Relaxed structures from a DFT study of interstitial Ag in ZrSiO4 (I41/amd)

They can include metastable forms and reference structures, such as a clean host or a free molecule. Learned potentials proposed many of the starting structures, and made any amorphous part.

A periodic cell (AgO64Si16Zr16, net moment 1 μB), relaxed in DD-RSH-CAM with forces of up to 0.15 eV/Å left:
97
Lattice="6.6226 -6.6226 5.988 6.6226 6.6226 5.988 -6.6226 -6.6226 5.988" pbc="T T T"
O 1.129 -1.802 2.651
O -1.259 -1.699 2.679
Si -0.032 -1.684 3.745
Zr 3.359 1.688 3.751
O 3.303 -2.873 4.226
O 3.294 -0.425 4.16
O -0.011 -0.441 4.789
O -0.02 -2.859 4.854
Zr 0.033 -4.954 5.235
Si 3.297 -1.622 5.248
O 4.499 -4.934 5.628
O -2.022 -4.818 5.594
O 2.1 -4.965 5.662
O -4.425 -4.802 5.692
O 4.511 1.648 5.668
O 2.094 1.662 5.654
O 2.09 -1.622 6.329
O 4.513 -1.615 6.32
Si 3.309 -4.954 6.73
Si -3.139 -4.75 6.728
Zr -0.011 -1.641 6.748
Zr 6.627 -1.631 6.739
Si 3.295 1.658 6.738
Zr 6.502 4.816 6.735
Ag -4.854 -6.605 7.081
O 6.576 2.808 7.137
O 0.015 -6.149 7.16
O 6.316 -6.095 7.179
O -0.001 -3.733 7.183
O 6.596 -3.71 7.157
O 6.636 0.429 7.159
O 3.322 -6.158 7.807
O -2.925 -5.927 7.831
O 3.314 -3.741 7.785
O -3.256 -3.591 7.817
O 3.292 0.459 7.827
O 3.294 2.868 7.813
Zr 3.292 -8.266 8.247
Si 0.012 -4.948 8.242
Zr 3.31 -1.644 8.232
Si 6.615 1.621 8.237
Zr -3.212 -8.388 8.272
Si 6.539 -4.89 8.254
O -1.125 -8.25 8.645
O 1.251 -8.262 8.673
O 1.211 -1.658 8.687
O -1.207 -1.591 8.668
O 5.413 -1.629 8.655
O 7.826 -1.637 8.668
O 1.227 -4.954 9.307
O 7.817 -4.96 9.255
O 5.405 1.639 9.288
O 7.822 1.652 9.31
O -1.16 -4.923 9.363
O 5.389 -4.886 9.366
Si 0.043 -8.261 9.736
Zr 3.304 -4.962 9.731
Si 6.614 -1.643 9.738
Zr 3.321 1.68 9.727
Zr 9.921 1.673 9.726
Si -0.006 -1.631 9.751
O 3.304 -9.46 10.148
O 3.319 -7.048 10.149
O 3.389 -2.878 10.08
O 9.914 -2.851 10.173
O 3.281 -0.442 10.204
O 9.921 -0.425 10.175
O 0.002 -9.472 10.805
O 0.018 -7.056 10.808
O -0.096 -2.868 10.8
O 6.627 -2.855 10.81
O 6.607 -0.435 10.814
O 0.015 -0.44 10.854
Zr -0.066 -11.539 11.211
Si 3.31 -8.251 11.229
Zr 0.007 -4.979 11.216
Zr 6.619 -4.958 11.241
Si 3.315 -1.725 11.203
Si 9.892 -1.644 11.234
O 2.101 -4.971 11.642
O 4.52 -4.97 11.669
O 2.055 -1.987 12.172
O 2.094 -8.244 12.293
O 4.524 -8.238 12.295
O 4.514 -1.676 12.289
O 11.097 -1.669 12.312
O 8.695 -1.632 12.31
Si 3.303 -4.986 12.723
Zr 6.612 -1.636 12.733
O 6.638 -6.162 13.151
O 6.633 -3.748 13.156
O 3.294 -6.19 13.797
O 3.311 -3.831 13.838
Zr 3.308 -8.212 14.243
Si 6.634 -4.956 14.228
O 5.42 -4.962 15.305
O 7.825 -4.958 15.329

A periodic cell (AgO64Si16Zr16, charge -1), relaxed in DD-RSH-CAM:
97
Lattice="6.6226 -6.6226 5.988 6.6226 6.6226 5.988 -6.6226 -6.6226 5.988" pbc="T T T"
O 1.245 -1.788 2.675
O -1.191 -1.674 2.661
Si 0.032 -1.689 3.736
Zr 3.278 1.693 3.754
O 3.256 -2.79 4.103
O 3.299 -0.409 4.153
O 0.037 -2.88 4.834
O 0.034 -0.468 4.795
Si 3.312 -1.626 5.228
Zr 0.165 -4.974 5.288
O 4.457 -4.548 5.369
O -4.314 -4.828 5.633
O 2.246 -5.067 5.715
O -1.913 -4.903 5.669
O 2.128 1.663 5.662
O 4.532 1.665 5.666
O 2.123 -1.662 6.326
O 4.534 -1.632 6.287
Si -3.109 -4.856 6.719
Zr 0.024 -1.65 6.731
Zr 6.644 -1.667 6.744
Si 3.326 1.652 6.749
Zr 6.476 4.802 6.7
Si 3.624 -5.038 6.77
Ag -5.286 -6.385 7.149
O 5.254 -5.64 7.082
O 0.031 -6.184 7.197
O 0.078 -3.753 7.186
O 6.636 -3.661 7.195
O 6.656 0.419 7.162
O 6.634 2.803 7.151
O -3.142 -6.117 7.781
O 3.424 -3.779 7.826
O -3.214 -3.705 7.836
O 3.329 0.431 7.808
O 3.316 2.862 7.82
O 3.111 -6.194 7.897
Zr -3.264 -8.336 8.248
Si 6.426 -4.983 8.166
Zr 3.335 -1.687 8.231
Si 6.636 1.61 8.248
Zr 3.284 -8.238 8.269
Si 0.022 -4.963 8.256
O -1.194 -1.65 8.639
O -1.2 -8.301 8.673
O 1.213 -8.299 8.662
O 1.226 -1.641 8.694
O 5.426 -1.626 8.665
O 7.855 -1.624 8.684
O -1.203 -4.96 9.318
O 7.772 -4.861 9.346
O 5.427 1.637 9.292
O 7.849 1.649 9.32
O 1.196 -4.935 9.361
O 5.398 -4.916 9.439
Si 0.016 -8.285 9.736
Zr 3.3 -4.972 9.737
Si -0.01 -1.642 9.737
Si 6.634 -1.637 9.742
Zr 3.349 1.67 9.732
Zr 9.94 1.689 9.72
O 3.353 -9.459 10.137
O 3.33 -2.864 10.141
O 3.318 -7.061 10.189
O 9.922 -2.85 10.161
O 3.34 -0.439 10.183
O 9.975 -0.438 10.162
O 0.042 -9.475 10.811
O 0.015 -7.066 10.792
O -0.044 -2.88 10.792
O 6.614 -2.827 10.833
O -0.098 -0.464 10.843
O 6.644 -0.428 10.818
Si 3.335 -8.279 11.241
Zr 0.004 -5.001 11.215
Zr 6.641 -4.951 11.198
Si 3.343 -1.672 11.222
Si 9.888 -1.645 11.227
Zr -0.15 -11.542 11.256
O 2.103 -4.955 11.662
O 4.53 -4.974 11.68
O 2.13 -8.284 12.317
O 4.55 -8.279 12.302
O 2.126 -1.734 12.29
O 4.539 -1.674 12.311
O 8.689 -1.652 12.295
O 11.074 -1.684 12.324
Si 3.319 -4.978 12.725
Zr 6.632 -1.661 12.728
O 6.689 -6.192 13.125
O 6.665 -3.762 13.146
O 3.298 -6.188 13.788
O 3.327 -3.767 13.8
Zr 3.325 -8.248 14.229
Si 6.676 -4.988 14.21
O 5.425 -5.014 15.218
O 7.859 -4.988 15.31

A periodic cell (AgO64Si16Zr16, charge -2, net moment 1 μB), relaxed in DD-RSH-CAM with forces of up to 0.17 eV/Å left:
97
Lattice="6.6226 -6.6226 5.988 6.6226 6.6226 5.988 -6.6226 -6.6226 5.988" pbc="T T T"
O -1.224 -1.667 2.69
O 1.226 -1.77 2.751
Zr 3.428 1.689 3.692
Si -0.019 -1.678 3.763
O 3.393 -0.456 4.113
O 3.366 -2.88 4.176
O -0.027 -0.441 4.803
O -0.035 -2.869 4.851
Zr 0.001 -4.975 5.239
Si 3.318 -1.636 5.219
O -2.101 -4.93 5.534
O 2.105 -4.938 5.616
O 4.498 -4.949 5.638
O -4.467 -4.83 5.608
O 2.071 1.635 5.653
O 4.509 1.597 5.741
O 2.084 -1.642 6.264
O 4.501 -1.631 6.321
Si 3.286 -4.959 6.712
Zr -0.024 -1.685 6.742
Zr 6.609 -1.615 6.714
Si 3.26 1.636 6.744
Zr 6.6 4.925 6.734
Si -3.137 -5.002 6.802
O 0.188 -6.189 7.079
O 6.387 -6.022 7.177
O -0.131 -3.78 7.15
O 6.529 -3.651 7.154
O 6.642 0.405 7.184
O 6.642 2.8 7.153
Ag -4.707 -6.428 7.715
O 3.273 -6.169 7.782
O -3.333 -3.673 7.77
O 3.24 -3.745 7.773
O 3.241 0.435 7.835
O 3.275 2.86 7.807
O -1.965 -5.652 7.89
Zr -3.186 -8.45 8.245
Zr 3.322 -8.282 8.21
Si -0.329 -5.037 8.208
Zr 3.295 -1.648 8.23
Si 6.623 1.625 8.238
Si 6.422 -4.815 8.26
O -1.144 -8.305 8.632
O 1.195 -1.661 8.624
O 7.813 -1.657 8.644
O 1.249 -8.272 8.665
O -1.219 -1.627 8.679
O 5.384 -1.637 8.659
O 1.059 -5.051 9.249
O 5.236 -4.872 9.327
O 7.638 -4.829 9.34
O 5.404 1.638 9.282
O 7.832 1.65 9.312
O -1.161 -4.559 9.604
Si 0.042 -8.263 9.727
Zr 3.144 -4.975 9.677
Si 6.604 -1.65 9.714
Si 0.012 -1.615 9.735
Zr 9.93 1.627 9.742
Zr 3.287 1.672 9.758
O 3.329 -9.452 10.121
O 3.297 -7.049 10.138
O 3.321 -2.886 10.1
O 9.888 -2.852 10.145
O 3.265 -0.48 10.182
O 9.902 -0.443 10.156
O 0.006 -9.47 10.792
O -0.036 -7.052 10.788
O 0.081 -2.787 10.834
O 6.586 -2.836 10.81
O 0.041 -0.374 10.77
O 6.623 -0.432 10.766
Zr 0.025 -11.552 11.22
Si 3.304 -8.261 11.21
Zr -0.013 -4.907 11.248
Zr 6.585 -4.947 11.226
Si 3.32 -1.719 11.228
Si 9.901 -1.658 11.222
O 2.093 -4.986 11.626
O 4.51 -4.987 11.672
O 2.082 -8.251 12.265
O 4.506 -8.251 12.293
O 2.178 -1.942 12.316
O 4.556 -1.663 12.286
O 8.689 -1.675 12.282
O 11.077 -1.633 12.302
Si 3.297 -5.021 12.707
Zr 6.646 -1.616 12.697
O 6.614 -3.762 13.135
O 6.605 -6.19 13.154
O 3.269 -6.218 13.787
O 3.321 -3.846 13.825
Zr 3.29 -8.297 14.217
Si 6.607 -4.967 14.21
O 5.402 -4.961 15.291
O 7.812 -4.941 15.283

A periodic cell (AgO64Si16Zr16, charge -3), relaxed in DD-RSH-CAM:
97
Lattice="6.6226 -6.6226 5.988 6.6226 6.6226 5.988 -6.6226 -6.6226 5.988" pbc="T T T"
O 1.22 -1.824 2.687
O -1.2 -1.66 2.665
Si 0.013 -1.7 3.746
Zr 3.326 1.688 3.675
O 3.268 -2.801 4.108
O 3.346 -0.419 4.117
O 0.014 -2.887 4.846
O 0.017 -0.479 4.798
Si 3.311 -1.624 5.213
Zr 0.135 -4.994 5.293
O 4.516 -4.584 5.375
O -1.999 -4.933 5.546
O -4.346 -4.777 5.574
O 2.276 -5.048 5.681
O 2.1 1.632 5.658
O 4.529 1.604 5.758
O 2.106 -1.665 6.298
O 4.517 -1.635 6.29
Si 3.648 -5.056 6.737
Zr -0.005 -1.688 6.742
Zr 6.631 -1.657 6.73
Zr 6.56 4.896 6.732
Si -3.084 -4.989 6.781
Si 3.282 1.624 6.758
O 0.184 -6.214 7.113
O 5.311 -5.711 7.08
O -0.102 -3.8 7.17
O 6.61 -3.676 7.187
O 6.675 0.418 7.179
O 6.641 2.836 7.161
Ag -4.966 -6.318 7.484
O 3.415 -3.8 7.797
O -3.299 -3.676 7.781
O 3.269 0.404 7.824
O 3.278 2.849 7.821
O 3.128 -6.214 7.855
O -1.998 -5.71 7.889
Zr -3.247 -8.351 8.237
Zr 3.294 -8.262 8.247
Si -0.338 -5.056 8.23
Si 6.397 -4.989 8.187
Zr 3.317 -1.687 8.227
Si 6.642 1.63 8.243
O -1.168 -8.322 8.651
O 1.232 -8.305 8.669
O 1.206 -1.665 8.67
O -1.205 -1.635 8.679
O 5.403 -1.64 8.654
O 7.83 -1.642 8.667
O 1.034 -5.048 9.286
O 5.424 1.639 9.267
O 7.846 1.66 9.328
O 5.31 -4.932 9.421
O 7.657 -4.778 9.395
O -1.203 -4.581 9.595
Si 0.029 -8.286 9.734
Zr 3.176 -4.994 9.676
Si 6.613 -1.649 9.725
Zr 9.955 1.68 9.73
Si 0.001 -1.624 9.755
Zr 3.336 1.673 9.764
O 3.367 -9.435 10.115
O 3.298 -2.888 10.122
O 9.881 -2.851 10.145
O 3.299 -7.054 10.176
O 3.295 -0.479 10.169
O 9.972 -0.448 10.164
O 0.052 -9.474 10.812
O -0.038 -7.07 10.791
O 6.568 -2.812 10.84
O 6.636 -0.431 10.78
O 0.044 -2.8 10.861
O -0.035 -0.419 10.851
Si 3.322 -8.272 11.23
Zr -0.021 -4.943 11.226
Zr 6.598 -4.95 11.192
Si 3.299 -1.7 11.222
Si 9.905 -1.664 11.222
Zr -0.012 -11.557 11.292
O 2.087 -4.963 11.628
O 4.511 -4.984 11.689
O 2.104 -8.264 12.288
O 4.531 -8.262 12.301
O 2.093 -1.824 12.282
O 4.511 -1.661 12.303
O 8.702 -1.682 12.288
O 11.102 -1.699 12.305
Si 3.292 -4.994 12.712
Zr 6.64 -1.638 12.71
O 6.665 -6.219 13.132
O 6.656 -3.773 13.135
O 3.259 -6.205 13.777
O 3.292 -3.788 13.794
Zr 3.303 -8.281 14.225
Si 6.652 -4.998 14.199
O 5.404 -5.018 15.197
O 7.834 -4.99 15.298

A periodic cell (AgO64Si16Zr16, charge -4, net moment 1 μB), relaxed in DD-RSH-CAM with forces of up to 0.16 eV/Å left:
97
Lattice="6.6226 -6.6226 5.988 6.6226 6.6226 5.988 -6.6226 -6.6226 5.988" pbc="T T T"
Ag 1.647 0.262 1.494
O 1.193 -1.915 2.72
O -1.223 -1.685 2.685
Zr 3.296 1.665 3.625
Si -0.005 -1.738 3.757
O 3.262 -2.823 4.117
O 3.315 -0.422 4.125
O 0.014 -0.508 4.802
O -0.025 -2.915 4.87
Si 3.294 -1.635 5.203
Zr 0.117 -5.018 5.301
O 4.513 -4.611 5.362
O -2.025 -4.973 5.548
O -4.357 -4.781 5.551
O 2.271 -5.07 5.686
O 2.098 1.62 5.66
O 4.551 1.581 5.791
O 2.092 -1.688 6.295
O 4.501 -1.641 6.283
Si 3.651 -5.08 6.728
Zr -0.015 -1.707 6.747
Zr 6.619 -1.673 6.721
Zr 6.557 4.863 6.746
Si -3.122 -5.013 6.788
Si 3.282 1.606 6.753
O 0.169 -6.234 7.11
O 5.306 -5.729 7.072
O -0.119 -3.823 7.176
O 6.559 -3.66 7.21
O 6.678 0.381 7.192
O 6.668 2.789 7.164
O 3.413 -3.823 7.785
O -3.264 -3.66 7.751
O 3.254 0.385 7.821
O 3.27 2.828 7.821
O 3.126 -6.235 7.852
O -2.011 -5.728 7.89
Zr -3.264 -8.382 8.215
Zr 3.293 -8.287 8.235
Si -0.356 -5.079 8.233
Si 6.415 -5.011 8.174
Zr 3.311 -1.709 8.213
Si 6.641 1.598 8.249
O -1.157 -8.331 8.64
O 1.237 -8.324 8.675
O 1.202 -1.689 8.666
O 7.821 -1.664 8.669
O -1.206 -1.641 8.677
O 5.39 -1.639 8.656
O 1.023 -5.069 9.277
O 5.413 1.617 9.266
O 7.834 1.621 9.346
O 5.319 -4.973 9.413
O 7.651 -4.779 9.41
O -1.218 -4.611 9.599
Si 0.025 -8.306 9.732
Zr 3.179 -5.016 9.659
Si 6.602 -1.667 9.723
Zr 9.949 1.669 9.724
Si 0 -1.635 9.757
Zr 3.319 1.652 9.758
O 3.366 -9.456 10.118
O 3.32 -2.915 10.091
O 9.874 -2.87 10.138
O 3.288 -7.074 10.169
O 3.28 -0.508 10.159
O 9.959 -0.462 10.164
O 0.044 -9.493 10.812
O -0.041 -7.085 10.786
O 0.033 -2.822 10.844
O 6.55 -2.833 10.832
O 6.629 -0.451 10.779
O -0.02 -0.422 10.836
Si 3.315 -8.289 11.227
Zr -0.033 -4.953 11.226
Zr 6.598 -4.971 11.19
Si 3.299 -1.738 11.205
Si 9.892 -1.683 11.217
Zr -0.002 -11.581 11.338
O 2.083 -5.002 11.602
O 4.504 -5.006 11.683
O 2.101 -1.918 12.241
O 2.096 -8.286 12.281
O 4.527 -8.262 12.294
O 4.518 -1.684 12.278
O 8.68 -1.701 12.275
O 11.075 -1.708 12.309
Si 3.276 -5.025 12.699
Zr 6.625 -1.664 12.712
O 6.663 -6.237 13.129
O 6.647 -3.795 13.129
O 3.239 -6.241 13.757
O 3.25 -3.834 13.786
Zr 3.297 -8.295 14.231
Si 6.635 -5.016 14.197
O 5.366 -5.04 15.159
O 7.819 -5.002 15.29

A periodic cell (AgO64Si16Zr16, charge -5), relaxed in DD-RSH-CAM:
97
Lattice="6.6226 -6.6226 5.988 6.6226 6.6226 5.988 -6.6226 -6.6226 5.988" pbc="T T T"
Ag 1.646 0.277 1.494
O -1.217 -1.683 2.686
O 1.189 -2.078 2.766
Zr 3.26 1.658 3.527
Si -0.005 -1.769 3.763
O 3.283 -2.824 4.132
O 3.306 -0.414 4.119
O 0.044 -0.518 4.785
O -0.066 -2.923 4.902
Si 3.294 -1.623 5.2
Zr 0.115 -5.02 5.317
O 4.527 -4.649 5.345
O -2.028 -4.979 5.539
O -4.352 -4.771 5.55
O 2.265 -5.056 5.69
O 2.119 1.625 5.655
O 4.612 1.579 5.895
O 2.091 -1.689 6.293
O 4.494 -1.616 6.289
Si 3.653 -5.077 6.716
Zr -0.017 -1.701 6.749
Zr 6.622 -1.651 6.719
Si -3.129 -4.977 6.786
Si 3.29 1.609 6.759
Zr 6.619 4.844 6.771
O 0.168 -6.235 7.123
O 5.302 -5.705 7.095
O -0.122 -3.819 7.192
O 6.71 0.376 7.202
O 6.707 2.775 7.163
O 6.496 -3.588 7.256
O -3.202 -3.586 7.704
O 3.124 -6.234 7.839
O 3.417 -3.819 7.771
O 3.23 0.391 7.837
O 3.251 2.832 7.833
O -2.01 -5.706 7.865
Zr -3.329 -8.399 8.197
Zr 3.299 -8.287 8.232
Si -0.362 -5.077 8.245
Si 6.422 -4.98 8.172
Zr 3.312 -1.7 8.212
Si 6.653 1.594 8.254
O -1.169 -8.327 8.633
O 1.232 -8.332 8.675
O 1.205 -1.686 8.669
O 7.822 -1.658 8.68
O -1.197 -1.615 8.674
O 5.38 -1.595 8.672
O 5.408 1.622 9.25
O 1.028 -5.057 9.271
O 5.324 -4.977 9.421
O 7.649 -4.771 9.408
O 7.825 1.6 9.373
Zr 3.177 -5.02 9.648
O -1.233 -4.648 9.616
Si 0.012 -8.312 9.729
Si 6.598 -1.659 9.726
Zr 9.954 1.673 9.714
Si 0.003 -1.622 9.764
Zr 3.312 1.647 9.755
O 3.375 -9.454 10.119
O 3.354 -2.923 10.063
O 9.884 -2.868 10.129
O 3.292 -7.074 10.155
O 3.259 -0.518 10.172
O 9.961 -0.462 10.171
O 0.033 -9.49 10.82
O -0.043 -7.085 10.779
O 0.018 -2.823 10.831
O 6.546 -2.833 10.829
O 6.625 -0.453 10.795
O -0.012 -0.413 10.844
Si 3.322 -8.281 11.222
Zr -0.039 -4.95 11.233
Zr 6.605 -4.977 11.194
Si 3.302 -1.767 11.198
Si 9.905 -1.691 11.22
Zr 0.035 -11.586 11.432
O 2.091 -5.02 11.577
O 4.509 -5.003 11.699
O 2.104 -2.052 12.198
O 2.097 -8.281 12.267
O 4.538 -8.214 12.278
O 4.513 -1.686 12.274
O 8.686 -1.709 12.276
O 11.086 -1.705 12.317
Si 3.265 -5.028 12.695
Zr 6.618 -1.664 12.719
O 6.686 -6.232 13.111
O 6.665 -3.79 13.116
O 3.206 -6.246 13.747
O 3.208 -3.846 13.783
Zr 3.298 -8.274 14.232
Si 6.626 -5.014 14.189
O 5.303 -5.043 15.054
O 7.796 -4.998 15.294

A periodic cell (AgO64Si16Zr16, charge -5, net moment 2 μB), relaxed in DD-RSH-CAM with forces of up to 0.14 eV/Å left:
97
Lattice="6.6226 -6.6226 5.988 6.6226 6.6226 5.988 -6.6226 -6.6226 5.988" pbc="T T T"
O 1.212 -1.948 2.724
O -1.208 -1.667 2.684
Zr 3.289 1.682 3.618
Si 0.018 -1.707 3.75
O 3.273 -2.801 4.116
O 3.336 -0.41 4.144
O 0.039 -0.482 4.802
O -0.016 -2.884 4.873
Si 3.309 -1.624 5.21
Zr 0.125 -4.99 5.302
O 4.516 -4.584 5.353
O -4.322 -4.673 5.515
O -1.995 -4.972 5.55
O 2.276 -5.046 5.694
O 2.121 1.638 5.672
O 4.593 1.592 5.843
O 2.107 -1.678 6.303
O 4.512 -1.632 6.296
Si 3.669 -5.059 6.723
Zr -0.006 -1.686 6.741
Zr 6.631 -1.673 6.736
Si -3.118 -5.041 6.771
Si 3.3 1.623 6.764
Zr 6.581 4.922 6.763
O 0.176 -6.212 7.116
O 5.312 -5.717 7.057
O -0.115 -3.803 7.181
O 6.568 -3.66 7.23
O 6.702 0.397 7.204
O 6.676 2.822 7.166
Ag -4.966 -6.311 7.484
O -3.255 -3.658 7.738
O 3.426 -3.804 7.786
O 3.256 0.4 7.828
O 3.271 2.85 7.827
O 3.136 -6.212 7.852
O -1.999 -5.716 7.912
Zr -3.271 -8.325 8.205
Zr 3.309 -8.259 8.237
Si -0.357 -5.059 8.244
Si 6.43 -5.042 8.199
Zr 3.319 -1.688 8.226
Si 6.651 1.626 8.247
O -1.149 -8.31 8.645
O 1.246 -8.299 8.681
O 1.206 -1.679 8.665
O -1.201 -1.633 8.671
O 5.395 -1.615 8.665
O 7.827 -1.65 8.677
O 1.035 -5.046 9.275
O 5.42 1.648 9.26
O 5.306 -4.971 9.419
O 7.84 1.649 9.35
O 7.635 -4.672 9.453
O -1.204 -4.583 9.615
Si 0.032 -8.276 9.74
Zr 3.188 -4.989 9.665
Si 6.607 -1.642 9.73
Zr 9.956 1.697 9.718
Si 0.002 -1.625 9.757
Zr 3.324 1.685 9.768
O 3.402 -9.413 10.101
O 3.328 -2.884 10.095
O 9.879 -2.831 10.131
O 3.291 -7.042 10.178
O 3.273 -0.482 10.166
O 9.969 -0.432 10.166
O 0.056 -9.453 10.827
O -0.035 -7.054 10.79
O -0.024 -0.412 10.823
O 6.643 -0.419 10.778
O 0.038 -2.801 10.852
O 6.532 -2.79 10.855
Si 3.327 -8.264 11.226
Zr -0.023 -4.924 11.239
Zr 6.611 -4.938 11.186
Si 3.294 -1.707 11.217
Si 9.902 -1.653 11.216
Zr 0.022 -11.565 11.35
O 2.094 -4.974 11.604
O 4.514 -4.975 11.696
O 2.099 -1.948 12.243
O 2.107 -8.272 12.279
O 4.538 -8.237 12.291
O 4.52 -1.666 12.285
O 8.689 -1.677 12.276
O 11.085 -1.687 12.31
Si 3.283 -4.997 12.708
Zr 6.626 -1.636 12.718
O 6.678 -6.222 13.128
O 6.664 -3.773 13.129
O 3.232 -6.225 13.751
O 3.258 -3.802 13.79
Zr 3.302 -8.294 14.224
Si 6.634 -4.999 14.193
O 5.34 -5.029 15.111
O 7.813 -4.983 15.285

A periodic cell (AgO64Si16Zr16, charge +1), relaxed in HSE06:
97
Lattice="6.6226 -6.6226 5.988 6.6226 6.6226 5.988 -6.6226 -6.6226 5.988" pbc="T T T"
O 1.305 -1.755 2.615
O -1.1 -1.918 2.673
Si 0.177 -1.834 3.741
Zr 3.311 1.651 3.735
O 3.316 -2.88 4.171
O 3.317 -0.442 4.164
O 0.253 -0.553 4.806
O 0.101 -2.961 4.869
Si 3.321 -1.659 5.24
Zr 0 -5.011 5.252
O -4.529 -4.976 5.655
O -2.098 -4.961 5.658
O 2.093 -5.007 5.66
O 4.53 -4.954 5.681
O 4.528 1.649 5.663
O 2.103 1.668 5.664
O 2.12 -1.662 6.339
O 4.537 -1.658 6.316
Si -3.315 -4.964 6.735
Si 3.301 -4.975 6.742
Zr 0.023 -1.676 6.749
Zr 6.618 -1.653 6.734
Si 3.319 1.645 6.735
Zr 6.642 4.941 6.72
O 6.696 -3.735 7.099
O 6.629 2.845 7.129
O -0.009 -6.19 7.171
O 6.583 -6.185 7.228
O -0.036 -3.753 7.172
O 6.624 0.428 7.154
O -3.318 -6.181 7.811
O 3.296 -6.181 7.841
O -3.302 -3.75 7.814
O 3.231 -3.739 7.804
O 3.317 0.438 7.807
O 3.296 2.861 7.804
Zr -3.267 -8.28 8.219
Zr 3.225 -8.342 8.193
Si -0.052 -4.965 8.233
Si 6.651 -4.892 8.216
Zr 3.313 -1.633 8.217
Si 6.625 1.645 8.23
O -1.211 -8.268 8.649
O 1.19 -8.314 8.615
O -1.217 -1.642 8.637
O 5.407 -1.674 8.658
O 7.843 -1.657 8.673
O 1.209 -1.637 8.655
O -1.249 -4.988 9.317
O 1.157 -4.932 9.317
O 7.833 -4.944 9.327
O 5.409 -4.645 9.257
O 5.408 1.649 9.305
O 7.844 1.65 9.299
Si -0.001 -8.281 9.728
Ag 5.033 -6.692 9.714
Zr 3.158 -4.816 9.73
Si 6.624 -1.656 9.731
Si -0.012 -1.645 9.729
Zr 3.314 1.654 9.735
Zr 9.933 1.656 9.729
O 3.288 -9.489 10.129
O 3.276 -2.815 10.141
O 3.329 -0.408 10.14
O 9.949 -0.44 10.15
O 2.99 -7.061 10.202
O 9.951 -2.873 10.158
O 0 -9.5 10.785
O 0.019 -7.063 10.799
O -0.02 -2.866 10.803
O 6.657 -2.847 10.843
O -0.013 -0.439 10.821
O 6.612 -0.445 10.808
Zr -0.002 -11.588 11.219
Si 3.237 -8.306 11.24
Zr -0.024 -4.97 11.24
Si 9.95 -1.653 11.227
Si 3.308 -1.605 11.224
Zr 6.682 -4.885 11.263
O 4.523 -4.957 11.616
O 2.083 -4.886 11.654
O 4.528 -8.24 12.23
O 8.719 -1.662 12.299
O 11.14 -1.65 12.34
O 2.096 -1.622 12.286
O 4.532 -1.648 12.287
O 2.08 -8.353 12.357
Si 3.318 -4.959 12.716
Zr 6.611 -1.646 12.722
O 6.616 -6.174 13.107
O 6.625 -3.754 13.146
O 3.296 -6.187 13.777
O 3.352 -3.751 13.797
Zr 3.31 -8.278 14.227
Si 6.619 -4.984 14.219
O 5.406 -4.985 15.296
O 7.838 -4.985 15.288

A periodic cell (AgO64Si16Zr16, charge +1), relaxed in DD-RSH-CAM:
97
Lattice="6.6226 -6.6226 5.988 6.6226 6.6226 5.988 -6.6226 -6.6226 5.988" pbc="T T T"
O 1.309 -1.758 2.622
O -1.08 -1.907 2.673
Si 0.182 -1.839 3.741
Zr 3.314 1.649 3.733
O 3.321 -2.874 4.173
O 3.32 -0.451 4.166
O 0.242 -0.575 4.808
O 0.103 -2.965 4.861
Si 3.323 -1.66 5.24
Zr 0.002 -5.01 5.25
O -4.52 -4.977 5.656
O -2.104 -4.965 5.659
O 2.102 -5.006 5.66
O 4.524 -4.957 5.683
O 4.52 1.649 5.663
O 2.11 1.669 5.665
O 2.129 -1.663 6.338
O 4.53 -1.658 6.317
Si -3.313 -4.966 6.735
Si 3.301 -4.976 6.743
Zr 0.024 -1.677 6.746
Zr 6.617 -1.651 6.734
Si 3.319 1.645 6.735
Zr 6.643 4.941 6.723
O 6.694 -3.736 7.098
O 6.63 2.837 7.13
O -0.01 -6.181 7.172
O 6.592 -6.171 7.228
O -0.032 -3.759 7.171
O 6.624 0.436 7.153
O -3.315 -6.175 7.81
O 3.296 -6.173 7.842
O -3.303 -3.759 7.813
O 3.237 -3.747 7.806
O 3.316 0.445 7.807
O 3.295 2.855 7.804
Zr -3.269 -8.282 8.22
Zr 3.212 -8.347 8.191
Si -0.05 -4.962 8.233
Si 6.659 -4.884 8.216
Zr 3.313 -1.631 8.215
Si 6.626 1.643 8.229
O -1.207 -8.269 8.647
O 1.179 -8.31 8.615
O -1.211 -1.643 8.638
O 5.413 -1.668 8.66
O 7.834 -1.655 8.674
O 1.2 -1.639 8.655
O -1.239 -4.982 9.316
O 1.151 -4.93 9.317
O 7.834 -4.94 9.326
O 5.43 -4.646 9.259
O 5.416 1.647 9.303
O 7.839 1.645 9.297
Si -0.006 -8.28 9.727
Ag 5.025 -6.683 9.714
Zr 3.15 -4.808 9.73
Si 6.623 -1.651 9.731
Si -0.013 -1.644 9.729
Zr 3.316 1.652 9.737
Zr 9.934 1.655 9.729
O 3.283 -9.488 10.131
O 3.274 -2.808 10.141
O 3.324 -0.417 10.141
O 2.993 -7.083 10.2
O 9.949 -2.866 10.158
O 9.949 -0.448 10.152
O -0.003 -9.491 10.783
O 0.011 -7.07 10.798
O -0.019 -2.857 10.804
O 6.653 -2.836 10.842
O 6.612 -0.45 10.81
O -0.014 -0.446 10.821
Zr -0.001 -11.587 11.219
Si 3.229 -8.313 11.242
Zr -0.027 -4.971 11.243
Si 9.949 -1.654 11.227
Si 3.305 -1.606 11.225
Zr 6.688 -4.872 11.265
O 4.515 -4.957 11.614
O 2.09 -4.893 11.652
O 4.515 -8.249 12.23
O 8.724 -1.663 12.299
O 11.13 -1.653 12.339
O 2.102 -1.625 12.287
O 4.523 -1.647 12.286
O 2.079 -8.35 12.359
Si 3.319 -4.959 12.715
Zr 6.607 -1.641 12.722
O 6.619 -6.165 13.108
O 6.627 -3.759 13.146
O 3.3 -6.181 13.775
O 3.35 -3.759 13.796
Zr 3.308 -8.279 14.227
Si 6.62 -4.983 14.218
O 5.414 -4.983 15.294
O 7.831 -4.982 15.288
